DFT results

Ba2Ag2ZrSe4S (Cm) by r2SCAN (remark: doubtful: it includes the strain energy of another functional's geometry) -> E_f -1.49 eV/atom
C10H8 (P21/c) by r2SCAN+D3(BJ) -> E_f -0.06 eV/atom [measured: formation enthalpy = 78.53 kJ/mol (298.15 K, combustion calorimetry)]
scandium hafnium nitride (Sc₃Hf₂N₄) (R-3m) by PBEsol -> E_f -1.83 eV/atom
tantalum tungsten zirconium sulfide (TaWZrS₆) (Cm) by PET-MAD-S 1.6 (machine-learned potential) (remark: doubtful: it includes the strain energy of another functional's geometry) -> E_f -1.23 eV/atom
InNi3Sn3 (Cm) by r2SCAN -> E_f -0.18 eV/atom
Co₃Ni₂Cu intermetallic (C2/m) by SevenNet-0 (machine-learned potential) -> E_f 0.06 eV/atom
TiCuPtAl intermetallic (F-43m) by rev-vdW-DF2 (remark: doubtful: it includes the strain energy of another functional's geometry) -> E_f -0.72 eV/atom
copper cobalt tin silicide (Cu₄Co₈Sn₃Si) (R-3m) by PBEsol -> E_f -0.03 eV/atom
Mn₃Fe₉Co₂Ni intermetallic (Cm) by PBEsol (remark: doubtful) -> E_f 0.04 eV/atom
Pd₅Au₄ intermetallic (C2/m) by PET-OMAD-S (machine-learned potential) -> E_f -0.08 eV/atom
Mo4 Se3 Te5 (Cm) by PET-OMAD-S (machine-learned potential) (remark: doubtful: it includes the strain energy of another functional's geometry) -> E_f -0.41 eV/atom
Cd5 Se1 Sn1 Te5 (Cm) by PET-OMAD-S (machine-learned potential) -> E_f -0.30 eV/atom
MnFePtPd intermetallic (Imm2) by r2SCAN -> E_f -0.32 eV/atom
potassium barium antimonide (KBaSb) (F-43m) by r2SCAN -> E_f -0.98 eV/atom
Ti₃Re₈Al intermetallic (P3m1) by LAK (remark: doubtful: it includes the strain energy of another functional's geometry) -> E_f -0.26 eV/atom
Ti4NbGa3 (I4/mmm) by MACE-MPA-0 (machine-learned potential) -> E_f -0.39 eV/atom
rubidium manganese bromide (Rb₂MnBr₄) (I4/mmm) by HSE06 (remark: not the ground state) -> E_f -1.70 eV/atom
lithium aluminum gallium oxide (Li₄AlGa₃O₈) (P1) by PBEsol -> E_f -2.28 eV/atom
MnCo₂PdNi₄ intermetallic (Pmmm) by PBEsol -> E_f 0.03 eV/atom
Hf2 S2 Se4 V1 (P-3m1) by r2SCAN+rVV10 -> E_f -1.39 eV/atom
Ca5Au4Al (P4/mmm) by PBEsol -> E_f -0.63 eV/atom
nickel nitride (Ni₃N) (P6₃22) by LDA -> E_f -0.18 eV/atom
lead tin cadmium selenide (PbSnCd₂Se₄) (R3m) by PBEsol -> E_f -0.48 eV/atom
PdGa₆ intermetallic (P4/mmm) by SOGGA -> E_f -0.16 eV/atom